r2SCAN predicts that CaAu2GaGe in I4mm (on the lattice of CaRh2GaGe) has a c-axis resistivity–mean free path product of 11.59 10⁻¹⁶ Ω m².

HSE06 predicts that ordered Mg0.25Cd0.75Te in #25 ([001], [010] shear strain component = +3.6%) has a computed energy band gap of 1.81 eV.

PBEsol gives NaGaSSe in #24 a lowest optical-branch frequency at the BZ center (negative for an imaginary mode) of 66.26 cm^-1, an average electronic part of the relative permittivity of 5.182 and a directionally averaged long-wavelength refractive index of 2.276.

LDA predicts that NaHgSb in #129 has a density of states within about 0.2 eV of the Fermi energy of 0.269 states/eV per atom.

HISS gives Mg2ZnPb3Se3Te3 in #157 a computed minimum direct energy gap of 1.773 eV, a hole conductivity effective mass (directional harmonic mean) of 0.485 mₑ, a G_Hill of 16.94 GPa, an aggregate Young's modulus Y (VRH) of 44.29 GPa, a Voigt-Reuss-Hill Poisson ratio ν_VRH of 0.308 and an aggregate compressional wave velocity V_P of 3.162 km/s.

r2SCAN gives In2Ga2P3As in #115 a lowest optical-branch frequency at the BZ center (negative for an imaginary mode) of 52.08 cm^-1.

r²SCAN+D4 gives LiLaTe2 in #166 a cell volume per atom of 31.7 Å3/atom.

r2SCAN predicts that Hf3AgCu2 in P4/mmm has a density of 12.12 g/cm^3, a nearest-neighbor distance averaged over all atoms of 2.807 Å, a unit-cell edge length a of 3.194 Å, a c-axis lattice parameter of 10.35 Å and an average distance from the Ag site to its 14 nearest neighbors of 3.128 Å.

SG4 predicts that C15 NbCr2 in #227 has a cell volume per atom of 13.5 Å3/atom. When it is measured, the volume is 14.13 Å³/atom (diffraction).

OFR2 gives Ti2Re in #164 a computed energy band gap of 0.00 eV.

r2SCAN predicts that Al2B3N5 in #160 (pressure: 10 GPa) has a cell volume per atom of 7.4 Å3/atom.

PET-MAD-S 1.6 (machine-learned potential) predicts that Pb6S5Se in #12 has a formation energy per atom of -0.70 eV atom⁻¹.

HSE03 gives KRb3Cl4F4 in #38 a cell volume per atom of 25.1 Å3/atom.

PET-MAD-S 1.6 (machine-learned potential) predicts that MgZrAu2 in #194 has an elastic constant C44 of 36.55 GPa, a Voigt-Reuss-Hill Poisson ratio ν_VRH of 0.311, an aggregate compressional wave velocity V_P of 3.992 km/s, a polycrystalline shear wave velocity of 2.090 km/s and a Debye temperature from elastic wave velocities of 259.3 K.

r²SCAN+D3(BJ) gives Bi2S2BrI in #25 a cell volume per atom of 33.0 Å3/atom.

SCAN+rVV10 gives H3OI in #160 (remark: doubtful: it relaxed to a cell whose proportions differ from the given one's by over 8%) a cell volume per atom of 15.7 Å3/atom.